Formula  Symmetry  System  Functional  Remark  Atomic volume [Å3/atom]  expt.
orthorhombic Ti2CSi  Pmm2  +2.4% biaxial strain in the (001) plane  DFT-PBEsol  -  13.7  -
cubic ordered Cd0.75Hg0.25Se  P-43m  -  RPBE+D3  -  29.5  -
tetragonal Nb2SrO6  P4/mmm  +0.75% biaxial strain in the (001) plane  PET-OMat-S (machine-learned potential)  -  14.5  unstrained Nb2SrO6 (P21/c): volume 13.18 Å³/atom (diffraction)
CuSn  P4/mmm  -  PBEsol+D3(BJ)  -  17.2  CuSn (P63/mmc): volume 19.33 Å³/atom (diffraction)
α-alane (AlH3)  -  -  DFT (r2SCAN)  -  8.3  AlH3 (Pnnm): volume 9.52 Å³/atom (293 K, diffraction)
orthorhombic Sn2Cu3Ag3  Pmm2  -  PET-MAD-S 1.6 (machine-learned potential)  -  16.5  -
LiNi6O6F  I4/mmm  -  PBE+U  -  9.3  -
SiSe2  C2  +1% biaxial strain in the (001) plane  DFT-PBEsol  -  31.1  unstrained SiSe2 (Ibam): volume 28.28 Å³/atom (diffraction)
trigonal Ti2HfN3  P-3m1  -1.5% uniaxial strain along [0001]  DFT-PBEsol  -  10.0  -
cubic MnInF4  P-43m  -  DFT-PBEsol  not the ground state  17.9  -
tetragonal Ru2MoTi  P4/mmm  -  DFT-PBEsol  -  14.2  -
Re3Ir  I4/mmm  +2% biaxial strain in the (001) plane  MACE-MPA-0 (machine-learned potential)  -  15.2  -
monoclinic ordered Si0.5Sn0.5  Cm  -  AM05  -  26.8  -
trigonal GaBPSb  P3m1  -1.6% biaxial strain in the (10-10) plane  PET-MAD-S 1.6 (machine-learned potential)  -  18.7  -
monoclinic AlBN2  Cm  -  DFT-PBE  -  8.8  -
orthorhombic VNb  Cmmm  -1.2% biaxial strain in the (010) plane  DFT-PBE  -  15.7  -
tetragonal AlGa2ScN4  P-42m  at 8 GPa  DFT-PBEsol  -  11.4  -
orthorhombic ordered Ge0.5Si0.5O2  Cmmm  -  SevenNet-0 (machine-learned potential)  -  8.9  -
tetragonal SiWO5  I4mm  at 10 GPa  DFT-PBEsol  -  14.0  -
Co3CAs  Cmcm  -  DFT-PBE  -  10.5  -
Hf2Ti2AlN5  Imm2  -  MACE-MPA-0 (machine-learned potential)  -  10.4  -
wurtzite MgTe  P6_3mc  +1.5% biaxial strain in the (0001) plane  PBE+D3(BJ)  -  33.4  unstrained MgTe (P63mc): volume 32.42 Å³/atom (diffraction)
MgZnZr2O6  Cm  -  DFT-PBEsol  -  10.9  -
rhombohedral Zn3Mg4O7  R3m  -  MACE-MPA-0 (machine-learned potential)  -  9.9  -
hexagonal BiBaNa  P-62m  +0.75% biaxial strain in the (0001) plane  DFT-PBEsol  -  36.3  unstrained BiBaNa (P-62m): volume 36.16 Å³/atom (diffraction)
ε-NbN  P63/mmc  started as P63/mmc  DFT (r2SCAN)  -  11.1  NbN (Fm-3m): volume 10.52 Å³/atom (diffraction)
monoclinic ordered AlP0.75As0.25  Cm  +1.2% biaxial strain in the (001) plane  MACE-MPA-0 (machine-learned potential)  -  21.5  -
rhombohedral Nb2CN  R-3m  -  DFT-PBEsol  -  10.8  -
rhombohedral Al2LaBO6  R32  -  DFT-PBEsol  -  10.0  -
orthorhombic Zr2Pb2N3F3  Pmmm  at 15 GPa  PET-OMat-S (machine-learned potential)  -  13.9  -
PdNiTe2Se2  P2/m  -  DFT-PBEsol  -  20.5  -
monoclinic Ni5Fe2  C2/m  -  DFT-PBEsol  -  10.6  -